DFT results

When hexagonal strontium nickelate (space group #194) is calculated with HSE, the a-axis lattice constant is 5.392 Å, the unit-cell edge length c is 4.738 Å, the crystallographic density D_x is 5.410 g/cm³, the mean distance to the closest neighbouring atom is 2.020 Å, the d_min(Ni–first shell) is 1.851 Å and the maximum first-shell bond length around nickel is 1.851 Å. In the lab, SrNiO3 (P63/mmc) shows a = 5.355, c = 4.86 Å.
We ran GGA-PBEsol on Al7Co5Cu2 (space group #123) and found that its a-axis lattice constant is 2.824 Å, its unit-cell edge length c is 20.55 Å, its crystallographic density D_x is 6.187 g/cm³ and its mean distance to the closest neighbouring atom is 2.460 Å.
When AlPu3 (space group #99) is calculated with GGA-PBEsol, the a-axis lattice constant is 4.561 Å, the unit-cell edge length c is 3.757 Å, the crystallographic density D_x is 16.13 g/cm³, the mean distance to the closest neighbouring atom is 2.626 Å, the d_min(Al–first shell) is 2.915 Å and the maximum first-shell bond length around aluminum is 3.305 Å. Experiment gives AlPu3 (SrPb3 type, P4/mmm) a density of 13.45 g/cm³ (X-ray diffraction).
When AsAuSe2Y4 (space group #10) is calculated with r²SCAN, the a-axis lattice constant is 7.133 Å, the b lattice parameter is 4.055 Å, the unit-cell edge length c is 7.222 Å, the crystallographic density D_x is 6.590 g/cm³, the mean distance to the closest neighbouring atom is 2.896 Å and the lattice parameter β (conventional cell) is 108.7 deg.
When Bi2O5S (space group #1) is calculated with HSE, the a-axis lattice constant is 4.163 Å, the b lattice parameter is 4.263 Å, the unit-cell edge length c is 6.996 Å, the crystallographic density D_x is 7.479 g/cm³, the mean distance to the closest neighbouring atom is 1.826 Å and the d_min(S–first shell) is 1.481 Å.
We ran GGA-PBEsol on BaO12Sn4SrTi2 (space group #107) ((001)-plane biaxial strain: +1%) and found that its a-axis lattice constant is 5.686 Å, its unit-cell edge length c is 16.16 Å, its crystallographic density D_x is 6.278 g/cm³, its mean distance to the closest neighbouring atom is 2.096 Å, its d_min(Ba–first shell) is 2.714 Å and its maximum first-shell bond length around barium is 2.947 Å.
We ran GGA-PBEsol on Ag4Hg2S3SeSn2Te4 (space group #8) (external pressure of 2 GPa) and found that its a-axis lattice constant is 11.84 Å, its b lattice parameter is 8.728 Å, its unit-cell edge length c is 8.407 Å, its crystallographic density D_x is 6.710 g/cm³, its mean distance to the closest neighbouring atom is 2.525 Å and its d_min(Ag–first shell) is 2.428 Å.
We ran HSE on As3Fe2P5Si8 (space group #1) (ordering with P1 symmetry, 58% of pairs unlike) and found that its a-axis lattice constant is 6.123 Å, its b lattice parameter is 6.292 Å, its unit-cell edge length c is 8.602 Å, its crystallographic density D_x is 4.011 g/cm³ and its mean distance to the closest neighbouring atom is 2.263 Å.
We ran GGA-PBEsol on Mn3N (space group #182) and found that its a-axis lattice constant is 4.514 Å, its unit-cell edge length c is 4.264 Å, its crystallographic density D_x is 7.891 g/cm³ and its mean distance to the closest neighbouring atom is 1.871 Å.
We ran r²SCAN on L11 PtCu (space group R-3m) and found that its a-axis lattice constant is 2.717 Å, its unit-cell edge length c is 12.81 Å, its crystallographic density D_x is 15.73 g/cm³, its mean distance to the closest neighbouring atom is 2.649 Å, its d_min(Pt–first shell) is 2.649 Å and its maximum first-shell bond length around platinum is 2.717 Å. In experiments on it, a = 2.7, c = 12.9 Å (L1_1 (rhombohedral, ordered)). In experiments on PtCu (hongshiite, R-3m), the density is 15.63 g/cm³.
We ran GGA-PBEsol on tetragonal SrTiO3 (space group I4/mcm) and found that its a-axis lattice constant is 5.496 Å, its unit-cell edge length c is 7.816 Å, its crystallographic density D_x is 5.162 g/cm³ and its mean distance to the closest neighbouring atom is 2.088 Å. Experiment gives it a = 5.511, c = 7.796 Å (diffraction). Experiment gives SrTiO3 (Pm-3m) a density of 5.13 g/cm³ (synthetic).
When C12H4F4Cl2Se2 (space group #2) (-1% [010] uniaxial strain) is calculated with HSE06+D3, the a-axis lattice constant is 6.095 Å, the b lattice parameter is 7.340 Å, the unit-cell edge length c is 8.017 Å, the crystallographic density D_x is 2.234 g/cm³, the mean distance to the closest neighbouring atom is 1.336 Å and the d_min(C–first shell) is 1.082 Å.
When CIn2Sn (space group #194) is calculated with r²SCAN, the a-axis lattice constant is 3.524 Å, the unit-cell edge length c is 14.78 Å, the crystallographic density D_x is 7.530 g/cm³ and the mean distance to the closest neighbouring atom is 2.582 Å.
We ran r2SCAN+rVV10 on ordered GeS0.25Se0.75 (space group #6) (+2% [010] uniaxial strain) and found that its a-axis lattice constant is 4.435 Å, its b lattice parameter is 3.830 Å, its unit-cell edge length c is 10.88 Å, its crystallographic density D_x is 5.030 g/cm³, its mean distance to the closest neighbouring atom is 2.508 Å and its d_min(Se–first shell) is 2.549 Å.
When AlCu2InO4 (space group #10) ((100)-plane biaxial strain: +0.5%) is calculated with r²SCAN, the a-axis lattice constant is 5.396 Å, the b lattice parameter is 3.074 Å, the unit-cell edge length c is 6.018 Å, the crystallographic density D_x is 5.840 g/cm³, the mean distance to the closest neighbouring atom is 1.894 Å and the d_min(O–first shell) is 1.845 Å.
When Ag2CuAl3 (space group P3m1) is calculated with GGA-PBEsol, the a-axis lattice constant is 2.877 Å, the unit-cell edge length c is 12.89 Å, the crystallographic density D_x is 6.476 g/cm³ and the mean distance to the closest neighbouring atom is 2.670 Å.